Computed values

orthorhombic magnesium germanium nitride, under biaxial strain of -0.75% in the (001) plane / PBE / cell volume per atom 11.9 Å3/atom
Mo4S3Se4Te [Cm, No. 8], under uniaxial strain of -0.8% in the [010] direction / PET-MAD-S 1.6+D3(BJ) (machine-learned potential) / cell volume per atom 20.1 Å3/atom
Bi2VSbO8 [I-4, No. 82] / PET-OMAD-S (machine-learned potential) / cell volume per atom 13.1 Å3/atom
TiNb4VN6 [Pmm2, No. 25], pressure: 8 GPa / PET-OMAD-S (machine-learned potential) / cell volume per atom 9.8 Å3/atom
rhodium [P63/mmc, No. 194] / PBE / cell volume per atom 14.0 Å3/atom; vs measured: Rh (Fm-3m): volume = 13.75 Å³/atom (diffraction)
Ag4AsI [I4/mmm, No. 139] / PET-OMAD-S (machine-learned potential) / cell volume per atom 22.3 Å3/atom
Lu12V3In2 [I4/mmm, No. 139] / PBE / cell volume per atom 25.9 Å3/atom
HfZrSe2Te2 [Pm, No. 6], under uniaxial strain of -1.6% in the [001] direction / PBE+D3(BJ) / cell volume per atom 26.2 Å3/atom
niobium tin carbide MAX phase / r2SCAN / cell volume per atom 15.9 Å3/atom
TaMo5N6 [C2/m, No. 12], under uniaxial strain of +1.2% in the [010] direction / PBEsol / cell volume per atom 10.0 Å3/atom
vanadium nitride [P63/mmc, No. 194], under biaxial strain of +1% in the (0001) plane / r2SCAN / cell volume per atom 8.6 Å3/atom; vs measured: unstrained VN (Fm-3m): volume = 8.79 Å³/atom (diffraction)
HgZnSe2 [P3m1] / MACE-MPA-0+D3(BJ) (machine-learned potential) / cell volume per atom 26.0 Å3/atom
silver [R-3m, No. 166], pressure: 8 GPa / EAM (force field) / cell volume per atom 16.0 Å3/atom; vs measured: Ag (Fm-3m) at ambient pressure: volume = 17.06 Å³/atom (diffraction)
GaAlO3 [R-3, No. 148], under uniaxial strain of -1.2% in the [0001] direction / PET-OMAD-S (machine-learned potential) / cell volume per atom 9.1 Å3/atom
EuMnCoAs2 [I-4m2] / PBEsol / cell volume per atom 16.3 Å3/atom
TiCrC2 [R-3m, No. 166], under biaxial strain of +0.8% in the (0001) plane / PBEsol / cell volume per atom 9.0 Å3/atom